Simulation summary

mBJ predicts that trigonal CdZn₂S₂Se (P3m1, trigonal) (+2.4% biaxial strain in (0001), no Poisson relaxation) has an electron effective mass m* of 0.24 m_e. PBE gives trigonal ordered W₀.₅Mo₀.₅N (P3m1, trigonal) a lowest optical phonon frequency at Γ (imaginary shown as negative) of 93.95 1/cm. In the lab, AlAsO4 (P3121) shows a volume of 13.68 Å³/atom (diffraction). MACE-MPA-0 (machine-learned potential) predicts that quartz-type aluminum arsenate has a volume per atom of 14.8 Å³ per atom. PBEsol gives cubic ordered Sr₀.₂₅Ca₀.₇₅F₂ (Pm3̄m, cubic) (uniaxial strain ∥ [111]: +3%) a static dielectric constant ε0 of 8.3. PBEsol predicts that trigonal MnVPSb (P3m1, trigonal) (P = 2 GPa) has a magnetization M of 0.44 μB per atom. PBEsol predicts that rhombohedral ordered LiTa₀.₅Nb₀.₅O₃ (R3, rhombohedral) has a lattice parameter along the a axis of 5.201 angstrom, a unit-cell edge length c of 14.19 angstrom, a mass density of 5.752 g/cm^3, a mean nearest-neighbour distance of 1.948 angstrom, a shortest bond length from Ta to its first coordination sphere of 1.908 angstrom and a distance from tantalum to the furthest atom in its first coordination sphere of 2.094 angstrom. PBEsol gives SrMgHfTiO6 (F-43m) (at 2 GPa) a volume per atom of 12.2 Å³ per atom. PBE gives Ti₅Al₂C₃ MAX phase (uniaxial strain ∥ [0001]: -0.5%) a density of states N(E) averaged over approximately EF ± 0.2 eV of 0.316 states/eV per atom, an energy difference ΔE with respect to the unstrained lattice of 0.263 meV/atom and a uniaxial stress σ (positive in tension) of -1.333 GPa. PET-OMat-S (machine-learned potential) gives rhombohedral AgCu₄NiSn₂ (R3m, rhombohedral) (P = 8 GPa) a volume per atom of 14.1 Å³ per atom. LDA predicts that tetragonal TiNbCN (P4/mmm, tetragonal) has a formation energy from the elements of -1.35 eV/atom. HSE06@PBE gives In2Si2O7 (C2/m) (+1% biaxial strain in the (001) plane) a calculated band-gap energy of 4.61 eV. revPBE gives tetragonal SnSrHf₂O₆ (P4/mmm, tetragonal) (remark: doubtful) an electron effective mass m* of 0.86 m_e.